Calculated properties

vdW-DF-C09 gives Al substituting for Sn in SnSb2Se2Te2 [R3m] (1 in 4) a computed widest band gap in the vicinity of the Fermi level of 0.256 eV and a computed highest occupied to lowest unoccupied eigenvalue gap of 0.000 eV.
r2SCAN+D4 gives In2SeS [R3m] a computed smallest valence-to-conduction band gap at the same k-point of 0.915 eV.
DFT (PBE) predicts that MnP-type CoAs has a lattice parameter a of 5.265 angstrom, a unit-cell edge length b of 3.494 angstrom, a c-axis lattice parameter of 5.862 angstrom, a density of 8.245 g/cc, a mean NN distance of 2.313 angstrom and a shortest nearest-neighbor distance of 2.313 angstrom. Experimentally, it has a = 5.282, b = 3.488, c = 5.865 Å (powder X-ray diffraction, on the paper's own axes) and a density of 8.22 g/cm³ (orthorhombic, 298 K).
DFT (PBE) predicts that a Mn2SiGe(0 0 1) slab [P21] (thickness t = 9.2 Å) has a computed band gap Eg of 0.00 eV.
rev-vdW-DF2 gives a zinc-for-gallium substitution (Zn_Ga) in In5GaAs6 (indium gallium arsenide) [P-4m2] (substituted fraction x = 1/4) a computed highest occupied to lowest unoccupied eigenvalue gap of 0.000 eV.
rev-vdW-DF2 gives a lead-for-tantalum substitution (Pb_Ta) in Ta2VC3 (tantalum vanadium carbide) [C2/m] (substituted fraction x = 1/10) (remark: doubtful: it includes the strain energy of another functional's geometry) an energy of substitution of 8.07 eV.
DFT (PBEsol) gives Ti4Si3Ge [P2/m] an average DOS within approximately ±0.4 eV of the Fermi level of 0.581 states/eV per atom.
HSE06@PBE predicts that SiGe2N4 [P21/m] has a computed band gap Eg of 4.40 eV.